PBE gives wurtzite MgO in P63mc (-2% biaxial strain in the (10-10) plane) an average volume per atom of 11.9 A^3/atom. When unstrained MgO (Fm-3m) is measured, the volume is 9.35 Å³/atom (300 K, diffraction). rev-vdW-DF2 predicts that H2O in C2221 has an average volume per atom of 8.6 A^3/atom. Measurements on it find a volume of 8.13 Å³/atom (diffraction). MACE-MPA-0 (machine-learned potential) predicts that MgCuO₂ in P2₁/m, no. 11 has an average volume per atom of 10.5 A^3/atom. optB88-vdW predicts that boron nitride (BN) in P6̄m2, no. 187 has an average volume per atom of 6.1 A^3/atom. Experimentally, BN (F-43m) has a volume of 5.91 Å³/atom (diffraction). revPBE gives hafnium nitride (HfN) in P6₃/mmc, no. 194 an average volume per atom of 11.9 A^3/atom. Experimentally, HfN (Fm-3m) has a volume of 11.53 Å³/atom (diffraction). PBE predicts that Pb2GeSiO8 in Cmm2 has an average volume per atom of 11.8 A^3/atom. PET-OMAD-S (machine-learned potential) gives CaMgZn₄As₄ in P2/m, no. 10 (-1.2% biaxial strain in the (001) plane) an average volume per atom of 19.3 A^3/atom. rev-vdW-DF2 gives hexagonal dicobalt germanide in P6₃/mmc, no. 194 (at 20 GPa) an average volume per atom of 10.6 A^3/atom. MACE-MPA-0 (machine-learned potential) predicts that orthorhombic perovskite scandium aluminate has an average volume per atom of 9.5 A^3/atom. In the lab, it shows a volume of 9.30 Å³/atom (293 K, diffraction). PBEsol gives Ta2Nb2AsP3 in C2 (-2% uniaxial strain along [010]) an average volume per atom of 15.8 A^3/atom. PBEsol gives IrCrO₄ in Cmmm, no. 65 (remark: not the ground state) an average volume per atom of 10.0 A^3/atom. SevenNet-0 (machine-learned potential) predicts that HfTa₂V₄N₇ in C2/m, no. 12 has an average volume per atom of 10.0 A^3/atom. MACE-MPA-0 (machine-learned potential) gives ordered BaZr₀.₅Ti₀.₅O₃ in P4/mmm, no. 123 an average volume per atom of 14.3 A^3/atom. PBEsol gives hexagonal tungsten trioxide in P6/mmm, no. 191 (at 3 GPa) an average volume per atom of 14.8 A^3/atom. Experiment gives WO3 (P6/mmm) at ambient pressure a volume of 14.99 Å³/atom (diffraction). non-SCC DFTB (tight binding) gives high quartz (silica) (+1% biaxial strain in the (10-10) plane) an average volume per atom of 13.1 A^3/atom. Measurements on unstrained SiO2 (P6222) find a volume of 13.23 Å³/atom (diffraction). MACE-MPA-0 (machine-learned potential) gives Hf4ZrC2N3 in Imm2 an average volume per atom of 12.1 A^3/atom. rigid-ion Morse (force field) predicts that Zr₂TiSiO₈ in I4̄m2, no. 119 (+2% biaxial strain in the (001) plane) has an average volume per atom of 12.0 A^3/atom. PBE predicts that ordered Hf₀.₅Zr₀.₅O₂ in P4̄m2, no. 115 (-1.5% biaxial strain in the (001) plane) has an average volume per atom of 11.0 A^3/atom. LDA gives Ag₂CuSn in P2₁/m, no. 11 (+1.5% biaxial strain in the (100) plane) an average volume per atom of 16.4 A^3/atom. MACE-MPA-0 (machine-learned potential) predicts that Hf₂ZrTaO₈ in C222, no. 21 has an average volume per atom of 14.0 A^3/atom. PBEsol predicts that CrCoBr₄ in Cmmm, no. 65 (at 2 GPa) has an average volume per atom of 21.5 A^3/atom. PBE gives sphalerite-type cadmium selenide (-0.5% uniaxial strain along [110]) an average volume per atom of 29.8 A^3/atom. When unstrained CdSe (P63mc) is measured, the volume is 28.05 Å³/atom (diffraction). MACE-MPA-0 (machine-learned potential) predicts that LuGa₃ in Pm3̄m, no. 221 has an average volume per atom of 18.6 A^3/atom. Experimentally, it has a volume of 18.11 Å³/atom (diffraction). PBE gives InGa3N3Sb in Pmm2 (+0.8% uniaxial strain along [100]) an average volume per atom of 16.1 A^3/atom. PBE gives In₂GaV₂Sb₅ in Imm2, no. 44 an average volume per atom of 32.5 A^3/atom. WC gives ordered Sn₀.₂₅Si₀.₇₅O₂ in C2/m, no. 12 (at 6 GPa) an average volume per atom of 8.8 A^3/atom. PBE predicts that Mn₇Co in Im3̄m, no. 229 (remark: doubtful) has an average volume per atom of 11.6 A^3/atom. r2SCAN gives ordered Hf₀.₅Ti₀.₅O₂ in P2₁, no. 4 an average volume per atom of 10.5 A^3/atom. rev-vdW-DF2 predicts that ordered Sn₀.₂₅Ge₀.₇₅S₀.₂₅Se₀.₇₅ in Pm, no. 6 (at 4 GPa) has an average volume per atom of 21.6 A^3/atom. r2SCAN predicts that LaNiBN in P4/nmm, no. 129 has an average volume per atom of 13.0 A^3/atom. Experimentally, it has a volume of 13.29 Å³/atom (diffraction). PBE gives ordered K₀.₅Na₀.₅Fe₂As₂ in Cmmm, no. 65 (no spin) an average volume per atom of 18.9 A^3/atom. PBEsol gives Sc2GaAlO6 in R3 (-3% biaxial strain in the (0001) plane) an average volume per atom of 10.0 A^3/atom.